First-principles data

With HSE06, we obtain for Na2MnRuO4 (P2/m, No. 10) a highest magnetic moment on any atom of 3.39 μB, a spontaneous magnetization of 0.00 T and a FM stabilisation energy against the most favourable competing order of -26 meV per magnetic atom. Calculations on LiCr2O4 (C2/c, No. 15) with r2SCAN+U yield a highest magnetic moment on any atom of 2.34 μB, a spontaneous magnetization of 0.00 T and a FM stabilisation energy against the most favourable competing order of -7 meV per magnetic atom. Calculations on GdCrNbN4 (Amm2) with r2SCAN yield a highest magnetic moment on any atom of 6.87 μB, a spontaneous magnetization of 0.76 T, an absolute value of the spin polarization at EF of 59 % and a FM stabilisation energy against the most favourable competing order of -18 meV per magnetic atom. With r2SCAN, we obtain for Y2ZnGe (Pmc21, No. 26) a highest magnetic moment on any atom of 0.18 μB, a spontaneous magnetization of 0.11 T, an absolute value of the spin polarization at EF of 15 % and a FM stabilisation energy against the most favourable competing order of 6.5 meV per magnetic atom. With r2SCAN+rVV10, we obtain for AgTi3Te6 (P-31m, No. 162) (remark: the magnetic order is undecided) a highest magnetic moment on any atom of 0.51 μB, a spontaneous magnetization of 0.00 T, an absolute value of the spin polarization at EF of 0.0 % and a FM stabilisation energy against the most favourable competing order of -1 meV per magnetic atom. With r2SCAN+U, we obtain for Cs3MnO2(SeO3) (P-1, No. 2) a highest magnetic moment on any atom of 3.07 μB, a spontaneous magnetization of 0.00 T and a FM stabilisation energy against the most favourable competing order of -32 meV per magnetic atom. Calculations on SrMn2As2 (P-3m1, No. 164) with r2SCAN+rVV10 yield a highest magnetic moment on any atom of 4.05 μB, a spontaneous magnetization of 0.00 T and a FM stabilisation energy against the most favourable competing order of -317 meV per magnetic atom. In the lab, it shows an ordered moment of 3.6 μB (trigonal CaAl2Si2-type, for Mn, neutron diffraction). With PBE, we obtain for TaVRu2 (Fm-3m, No. 225) a highest magnetic moment on any atom of 1.03 μB, a spontaneous magnetization of 0.00 T, an absolute value of the spin polarization at EF of 0.0 % and a FM stabilisation energy against the most favourable competing order of -18 meV per magnetic atom. With r2SCAN+U+rVV10, we obtain for MgCrSi2O6 (C2/c, No. 15) a highest magnetic moment on any atom of 3.15 μB, a spontaneous magnetization of 0.00 T and a FM stabilisation energy against the most favourable competing order of -3 meV per magnetic atom. Calculations on MgMnS2 (R-3m, No. 166) with r2SCAN yield a highest magnetic moment on any atom of 4.39 μB and a spontaneous magnetization of 0.00 T. With r2SCAN+rVV10, we obtain for CuZnAlCrSe4 (C2, No. 5) a highest magnetic moment on any atom of 3.48 μB, a spontaneous magnetization of 0.26 T, an absolute value of the spin polarization at EF of 100 % and a FM stabilisation energy against the most favourable competing order of 10.1 meV per magnetic atom. With r2SCAN+rVV10, we obtain for CuMn3Se4 (I-42m, No. 121) (remark: the magnetic order is undecided) a highest magnetic moment on any atom of 4.13 μB, a spontaneous magnetization of 0.00 T, an absolute value of the spin polarization at EF of 0.0 % and a FM stabilisation energy against the most favourable competing order of -2 meV per magnetic atom. Calculations on KCu3O4 (P4/mmm, No. 123) with r2SCANh yield a highest magnetic moment on any atom of 0.65 μB and a spontaneous magnetization of 0.00 T. With HSE06, we obtain for TiVO4 (P212121, No. 19) a highest magnetic moment on any atom of 0.81 μB, a spontaneous magnetization of 0.22 T and a FM stabilisation energy against the most favourable competing order of 3 meV per magnetic atom. Calculations on ytterbium oxysulfide (Yb2O2S) (P-3m1, No. 164) with r2SCAN (remark: the magnetic order is undecided) yield a highest magnetic moment on any atom of 0.90 μB, a spontaneous magnetization of 0.00 T and a FM stabilisation energy against the most favourable competing order of -1 meV per magnetic atom. When Yb2O2S (P-3m1) is measured, the ordered moment is 1.66 μB (for Yb, 1.5 K). With r2SCAN, we obtain for Rb2NaAuF6 (Fm-3m, No. 225) a highest magnetic moment on any atom of 1.02 μB, a spontaneous magnetization of 0.00 T and a FM stabilisation energy against the most favourable competing order of -6.1 meV per magnetic atom. Calculations on B2 CoGa with r2SCAN yield a highest magnetic moment on any atom of 0.72 μB, a spontaneous magnetization of 0.00 T, an absolute value of the spin polarization at EF of 0.0 % and a FM stabilisation energy against the most favourable competing order of -39 meV per magnetic atom. Calculations on RbNi2F6 (Fd-3m, No. 227) with r2SCAN+U yield a highest magnetic moment on any atom of 1.45 μB, a spontaneous magnetization of 0.27 T, an absolute value of the spin polarization at EF of 100 % and a FM stabilisation energy against the most favourable competing order of 42 meV per magnetic atom. Calculations on trirutile Ta2VO6 with r2SCAN+U yield a highest magnetic moment on any atom of 2.15 μB and a spontaneous magnetization of 0.00 T. With r2SCAN+U, we obtain for molybdenum monoxide (MoO) (P42/mmc, No. 131) a highest magnetic moment on any atom of 2.01 μB, a spontaneous magnetization of 0.00 T and a FM stabilisation energy against the most favourable competing order of -395 meV per magnetic atom. With HSE06, we obtain for TlFeO2 (R32, No. 155) a highest magnetic moment on any atom of 3.71 μB, a spontaneous magnetization of 0.00 T and a FM stabilisation energy against the most favourable competing order of -308 meV per magnetic atom. Calculations on LiOsWO6 (P42nm, No. 102) with r2SCAN+rVV10 yield a highest magnetic moment on any atom of 1.16 μB, a spontaneous magnetization of 0.00 T and a FM stabilisation energy against the most favourable competing order of -137 meV per magnetic atom. With r2SCAN+U, we obtain for Mn2TiO4(OH)2 (C2/m, No. 12) a highest magnetic moment on any atom of 3.32 μB, a spontaneous magnetization of 0.00 T and a FM stabilisation energy against the most favourable competing order of -23.8 meV per magnetic atom. Calculations on NpGa2 (P4332, No. 212) with r2SCAN yield a highest magnetic moment on any atom of 3.84 μB, a spontaneous magnetization of 0.00 T, an absolute value of the spin polarization at EF of 0.0 % and a FM stabilisation energy against the most favourable competing order of -23 meV per magnetic atom. Measurements on NpGa2 (P6/mmm) find an ordered moment of 2.39 μB (for Np, Mössbauer spectroscopy and magnetization).